Task: estimate the GGA-PBEsol result for Ba4Pt2AuZn (space group P-6m2) ((11-20) plane strained biaxially by +1.6%).
Answer: electronic density of states near the Fermi level (within about 0.2 eV) 0.740 states/eV per atom

Experiment gives unstrained AuCl3 (P21/c) a volume of 26.81 Å³/atom (diffraction).
Q: What does DFT-LDA give for AuCl3 (space group P21/c) (+2.25% biaxial strain in the (001) plane)?
A: The volume per atom is 24.0 Å^3/atom.

Task: estimate the r2SCAN+SOC result for TaAu3 (space group I4/mmm).
Answer: volume per atom 17.1 Å^3/atom

Task: estimate the PET-OMat-S (machine-learned potential) result for Mn3Co4Al (space group Cmmm) (ordered, space group Cmmm, 42% unlike pairs).
Answer: formation energy per atom -0.21 eV per atom

Experimentally, V3Se4 (C2/m) has a volume of 18.24 Å³/atom (diffraction).
Task: estimate the PET-OMat-S (machine-learned potential) result for V3Se4 (space group P-1).
Answer: volume per atom 18.0 Å^3/atom

Q: What does GGA-PBEsol give for SrVF6 (space group Fm-3m)?
A: The bulk elastic modulus is 53 GPa.

Q: What does Stillinger-Weber (force field) give for ordered ZnS0.25Se0.75 (space group Amm2) (uniaxial strain ε = -1% along [010])?
A: The E_strain is 0.604 meV/atom and the uniaxial stress (tension positive) is -0.886 GPa.

Q: What does HSE give for La2InO2 (space group I4/mmm) ((001)-plane biaxial strain: +1.6%, cell clamped out of plane)?
A: The calculated VBM–CBM gap is 0.00 eV.